[DFT-PBEsol] ordered Sn₀.₂Si₀.₈C (P3m1, No. 156), biaxially strained by +1.6% in the (0001) plane, cell otherwise fixed (remark: without LO-TO splitting): highest-frequency Γ mode without LO–TO splitting = 893 cm-1
[DFT-PBE] Ta₂SrLi₂O₇ (I4/mmm, No. 139), ε_[001] = -1.5%, uniaxial: a-axis length = 3.987 Å, cell length c = 18.21 Å, calculated density = 6.601 g/cc, mean distance to the closest neighbouring atom = 2.048 Å, min. O–1NN distance = 1.889 Å, d_max from O to its first coordination shell = 2.102 Å [experiment: unstrained Ta2SrLi2O7 (I4/mmm): a = 3.95, c = 18.2 Å (diffraction)]